First-principles data

Crystal; Space group; Theory; Remark; Result; experimental value
lithium oxide (Li2O); Fm-3m; PBE+D3; -; length of lattice vector a 4.524 Å; a = 4.623 Å (diffraction)
Cs2Hg3S4; Ibam; r²SCAN; -; "length of lattice vector a 6.342 Å; unit-cell parameter b 11.797 Å; c 14.575 Å"; a = 6.278, b = 11.601, c = 14.431 Å (293 K, diffraction, on the paper's own axes)
niobium tin carbide MAX phase; P6_3/mmc; r²SCAN0; -; "length of lattice vector a 3.246 Å; c 13.654 Å"; a = 3.243, c = 13.774 Å (293 K, powder XRD)
Bi2Sr2O5; Pnma; optB88-vdW; -; "length of lattice vector a 14.395 Å; unit-cell parameter b 6.216 Å; c 7.668 Å"; a = 14.293, b = 6.172, c = 7.651 Å (XRD, on the paper's own axes)
rock-salt yttrium antimonide; Fm-3m; r²SCAN+rVV10; -; length of lattice vector a 6.184 Å; a = 6.165 Å (single crystal, 293 K, single-crystal X-ray diffraction)
Al2Fe3Si4; Cmcm; LAK; -; "length of lattice vector a 3.647 Å; unit-cell parameter b 12.310 Å; c 10.080 Å"; a = 3.669, b = 12.385, c = 10.147 Å (293 K, diffraction, on the paper's own axes)
B2 PdAl; Pm-3m; vdW-DF2; -; length of lattice vector a 3.140 Å; a = 3.03 Å (B2, phase stable above 700 C)
CrB-type NiPr; -; RPBE; -; "length of lattice vector a 3.936 Å; unit-cell parameter b 10.919 Å; c 4.369 Å"; a = 3.831, b = 10.543, c = 4.369 Å (diffraction, on the paper's own axes)
Cu2Sc; I4/mmm; PBE0; -; "length of lattice vector a 3.296 Å; c 8.396 Å"; -
Cu4O3; I41/amd; r²SCAN; -; "length of lattice vector a 5.799 Å; c 9.846 Å"; a = 5.837, c = 9.932 Å
Ru2Ge3; P-4c2; revTPSS; -; "length of lattice vector a 5.711 Å; c 9.218 Å"; a = 5.67, c = 9.184 Å (diffraction)
herzenbergite (tin monosulfide); -; BEEF-vdW; -; "length of lattice vector a 11.721 Å; unit-cell parameter b 4.036 Å; c 4.585 Å"; a = 11.19, b = 3.98, c = 4.33 Å (295 K, synchrotron powder XRD, on the paper's own axes)
schreibersite (triiron phosphide); -; revPBE+D3; -; "length of lattice vector a 8.901 Å; c 4.315 Å"; a = 9.1, c = 4.45 Å (tetragonal)
Lu2O3; Ia-3; r²SCANh; -; length of lattice vector a 10.355 Å; a = 10.391 Å
L12 scandium trialuminide; Pm-3m; vdW-DF2; -; length of lattice vector a 4.139 Å; a = 4.104 Å (cubic)
monoclinic gallium oxide; -; SCAN; -; "length of lattice vector a 12.250 Å; unit-cell parameter b 3.041 Å; c 5.809 Å; β 103.74 degrees"; a = 4.982, c = 13.433 Å (298 K, on the paper's own axes)
dicalcium nitride (Ca2N); R-3m; vdW-DF3-opt2; -; "length of lattice vector a 3.565 Å; c 18.939 Å"; a = 3.627, c = 18.972 Å (298 K, diffraction)
tantalum trichloride (TaCl3); C2/m; rVV10; -; "length of lattice vector a 6.204 Å; unit-cell parameter b 9.927 Å; c 6.334 Å; β 106.56 degrees"; -
TiMn2; P63/mmc; optB88-vdW; -; "length of lattice vector a 4.712 Å; c 7.797 Å"; a = 4.833, c = 7.938 Å (diffraction)
LiF; Fm-3m; PBEsol; -; length of lattice vector a 4.008 Å; a = 4.026 Å (cubic, 298 K, asymmetric X-ray film method)
thallium(I) telluride (Tl2Te); C2/c; OFR2; -; "length of lattice vector a 15.756 Å; unit-cell parameter b 8.966 Å; c 31.232 Å; β 100.10 degrees"; -
monoclinic B2S3; P21/c; PBE0; -; "length of lattice vector a 4.734 Å; unit-cell parameter b 10.892 Å; c 19.371 Å; β 91.92 degrees"; -
brucite (magnesium hydroxide); -; HSE06; -; "length of lattice vector a 3.152 Å; c 4.811 Å"; a = 3.147, c = 4.769 Å (brucite, 299 K, X-ray diffraction)
CaAl2Si2O7(OH)2·H2O; Cmcm; PBE+D3; -; "length of lattice vector a 5.843 Å; unit-cell parameter b 8.846 Å; c 13.172 Å"; a = 5.847, b = 8.79, c = 13.128 Å (295 K, diffraction, on the paper's own axes)
TeCl4; C2/c; r²SCAN; -; "length of lattice vector a 17.297 Å; unit-cell parameter b 10.714 Å; c 15.487 Å; β 116.74 degrees"; -
zinc bromide (ZnBr2); I4_1/acd; PBE; it relaxed far from the starting structure; "length of lattice vector a 12.844 Å; c 21.439 Å"; a = 11.389, c = 21.773 Å (diffraction)
B19 PtTi; Pmma; RPBE; -; "length of lattice vector a 4.663 Å; unit-cell parameter b 2.795 Å; c 4.914 Å"; a = 4.55 Å (powder, X-ray diffraction, on the paper's own axes)
Tl2TeI6; P2_1/c; rev-vdW-DF2; -; "length of lattice vector a 7.726 Å; unit-cell parameter b 8.283 Å; c 13.625 Å; β 123.77 degrees"; a = 7.765, b = 8.174, c = 13.756 Å (X-ray powder diffraction, on the paper's own axes)
Ca4LaO(BO3)3; Cm; HSE06+D3; -; "length of lattice vector a 8.085 Å; unit-cell parameter b 15.914 Å; c 3.596 Å; β 101.39 degrees"; a = 8.168, b = 16.081, c = 3.63 Å (X-ray diffraction, on the paper's own axes)
La3S4; I-43d; PBE; -; length of lattice vector a 8.744 Å; a = 8.72 Å
HgCs2Se2; Pbam; BLYP; -; "length of lattice vector a 8.798 Å; unit-cell parameter b 10.881 Å; c 5.030 Å"; a = 8.185, b = 10.33, c = 4.711 Å (single crystal, 100 K, single-crystal X-ray diffraction, on the paper's own axes)
tetragonal scheelite bismuth vanadate; -; r²SCAN0; -; "length of lattice vector a 5.086 Å; c 11.566 Å"; a = 5.147, c = 11.722 Å (tetragonal scheelite type)